| crystal | space group | system | theory | remark | result | observed |
|---|---|---|---|---|---|---|
| In2GaAl2As5 | R3m | - | r²SCAN | - | calculated minimum direct energy gap 0.628 eV | - |
| orthorhombic boron arsenide | Fmm2, #42 | - | r2SCAN+rVV10 | - | mean atomic volume 19.0 Å³ per atom | BAs (F-43m): volume 13.63 Å³/atom (diffraction) |
| tetragonal Zr₂CrB₂ | P4/mbm, #127 | biaxial ε∥ = +3%, (001) plane | GGA-PBEsol | not the ground state | total magnetic moment per atom 0.19 μB per atom | - |
| tetragonal NbRu | P4/mmm, #123 | uniaxial [110] strain of -1.2% | GGA-PBEsol | - | lattice constant a 3.019 Å; unit-cell parameter c 3.380 Å; ρ_calc 10.46 g cm⁻³; average nearest-neighbor distance 2.707 Å; minimum distance from Ru to its nearest neighbors 2.707 Å; distance from ruthenium to the furthest atom in its first coordination sphere 3.380 Å | unstrained NbRu (β' martensite, tetragonal, P4/mmm): a = 3.11 Å (intermediate-temperature phase) |